DFT results

Experimentally, ZrN (Fm-3m) has a plasma energy of 8.08 eV (film, Drude-Lorentz fit to a published dielectric function) and a plasma energy of 7.35 eV (film, 295 K, Drude-Lorentz fit to published optical spectra). With PBE, we obtain for rocksalt zirconium mononitride in Fm-3m (biaxial ε_∥ = -1%, (001) plane) a density of states within about 0.2 eV of the Fermi energy of 0.333 states/eV per atom, a mean carrier speed at the Fermi energy of 10.11 10⁵ m/s, a Drude plasma energy ħω_p averaged over directions of 8.810 eV, an ab-plane unscreened plasma frequency of 8.853 eV, a c-axis Drude plasma frequency of 8.721 eV and a (ρλ)_avg over directions of 6.636 10⁻¹⁶ Ω m².
Calculations on cubic TaWNb2 in F-43m with r2SCAN yield a density of states within about 0.2 eV of the Fermi energy of 1.037 states/eV per atom and a mean carrier speed at the Fermi energy of 6.189 10⁵ m/s.